Task: estimate the r2SCAN+U result for Ni8CoRh15O32 [Cm].
Answer: crystallographic density Dx 6.99 g/cm3, E_compound − E_competing phases 58 meV per atom and total DOS at the Fermi energy 0.20 per eV per atom

Q: What does HSE06 give for InSiO3 [P-31m]?
A: The magnetization M is 0.00 μB/atom.

Q: What does r2SCAN give for SrLa8Ir4 [C2/m]?
A: The K0 is 34 GPa.

Q: What does r2SCAN+U give for thortveitite-type Mn2V2O7?
A: The volumetric strain ΔV/V0 due to filling with Li is 3.0 %, the average Li insertion potential vs. Li metal is 1.93 V, the energy of the Li-filled structure relative to competing phases is 97 meV per atom, the incorporated Li content x (atoms/f.u.) is 2 and the average binding energy per Li atom in the voids is 1.93 eV.

Q: What does r2SCAN give for LiWCl6 [R3]?
A: The formation energy per atom is -1.31 eV per atom.

Task: estimate the r2SCAN result for La3InGe [Fmm2].
Answer: mean atomic volume 31.2 Å³/atom

Task: estimate the r2SCAN result for a neutral palladium-site vacancy in Zr3Pd4 [R-3].
Answer: net magnetic moment of the vacancy supercell relative to the pristine supercell 0.00 μB

Q: What does HSE06 give for delafossite YCuO2 [R-3m]?
A: The theoretical Eg^dir is 4.02 eV.

As measured, K2TeS3 (P21/c) has a volume of 31.75 Å³/atom (293 K, diffraction).
Task: estimate the r2SCAN+rVV10 result for K2TeS3 [P-3].
Answer: mean atomic volume 30.5 Å³/atom

Q: What does r2SCAN+rVV10 give for Cu2HgSnTe2S2 [C2]?
A: The formation energy per atom is -0.26 eV per atom.

Q: What does r2SCAN give for a (103)-oriented surface of WSi [P4/nmm]?
A: The γ_surf is 2.76 J/m^2.

Q: What does a search for hops corrected in HSE06 (with a learned potential, which alone relaxed some or all structures) give for Sr4Ti3Nb2O15 [R-3m] (ion: O, by: vacancy, directions: 3) (remark: here with no correction for the supercell's size)?
A: The HSE06 migration energy for three-dimensional vacancy-mediated O diffusion is 0.61 eV.

Q: What does r2SCANh give for Mg15CdC8 [F-43m]?
A: The theoretical band-gap energy is 1.67 eV.

Q: What does r2SCANh give for Cd2Ge2Sb3P [C2]?
A: The mean atomic volume is 28.8 Å³/atom.

Q: What does r2SCAN give for the (001) surface of Au8Zn2Sb [C2/m]?
A: The work function Φ is 4.71 eV.

Q: What does r2SCAN give for V24Mo24C24Se [P31m] (no spin)?
A: The formation energy per atom is -0.32 eV per atom.

Q: What does r2SCAN+rVV10 give for a (013)-oriented surface of VSCl [Pmmn]?
A: The γ_surf is 0.21 J/m^2.

Task: estimate the r2SCAN result for a (010)-oriented surface of Fe6GaAl5 [Cmmm].
Answer: Ead (intact N2, r2SCAN) -0.34 eV

Task: estimate the r2SCAN+U result for LiCr(CO3)2 [R-3] (remark: the magnetic order is undecided).
Answer: largest atomic magnetic moment 2.48 μB, magnetic polarization J 0.39 T and E(lowest non-FM order) − E(FM) 0.0 meV per magnetic atom

Q: What does HSE06 give for CaIn2O4 [P-6]?
A: The formation energy per atom is -1.99 eV per atom.

Task: estimate the r2SCAN result for Ba6Rh [Pnma].
Answer: formation energy per atom -0.16 eV per atom

Task: estimate the r2SCAN result for Hf4BN2 [Cmcm] (species: O2).
Answer: −ΔE_rxn for O2 uptake 11.25 eV per molecule and first-step gravimetric O2 capacity 2.1 %

Q: What does PBEsol give for LaRh3B2 [P6/mmm]?
A: The crystallographic density Dx is 9.73 g/cm3, the E_compound − E_competing phases is -6 meV per atom and the total DOS at the Fermi energy is 0.55 per eV per atom.

Task: estimate the r2SCAN result for Y6Bi17NiO36 [P1].
Answer: crystallographic density Dx 7.65 g/cm3